compound & symmetry & case & observed & method & calculated E$_{gap}$ [eV] \\
\hline
GaAl3N4 & P-4m2 & -3.6% biaxial strain in the (001) plane & Al0.75Ga0.25N (alloy, wurtzite, P63mc): band gap 5.25 eV (film, 300 K, deep-UV photoluminescence) & rSCAN & 3.60 \\
Cu$_{2}$Al & C2/m & fixed Ag$_{2}$Al cell & - & r2SCAN & 0.00 \\
B2 IrAl & Pm-3m & +0.75% biaxial strain in the (110) plane & - & M06-SX & 0.00 \\
Ag$_{3}$NbSe$_{3}$Te & R3m & - & - & HISS & 2.23 \\
BN & P$\bar{6}$m2 & [1$\bar{1}$00] axis strained by -4.5%, remaining dimensions unchanged & unstrained BN (P-6m2): optical gap 6.04 eV (deep-UV cryogenic micro-photoluminescence of the exciton) & HSE06 & 5.70 \\
MgCdPbZnSe$_{4}$ & I$\bar{4}$ & - & - & B1WC & 2.03 \\
MgSe & R3m & +3% uniaxial strain along [1-100] & unstrained MgSe (zinc blende, F-43m): band gap 4.05 eV (300 K) & HSE06 & 3.51 \\
IrPt2Al3 & Cmmm & on the lattice of IrCu2Al3 & - & HSE06 & 0.00 \\
LuTeF & R$\bar{3}$m & - & - & r2SCAN & 0.78 \\
fluorite-type PtGa$_{2}$ & Fm$\bar{3}$m & +1% [001] uniaxial strain & unstrained PtGa2 (CaF2 type, Fm-3m): band gap 0 eV (a metal, no gap) & HSE06 & 0.00 \\
GeSnSTe & C2/m & - & - & HISS & 0.17 \\
ordered Mg$_{0.75}$Cd$_{0.25}$O & P3m1 & fixed Mg$_{3}$ZnO$_{4}$ cell & - & HSE06 & 2.73 \\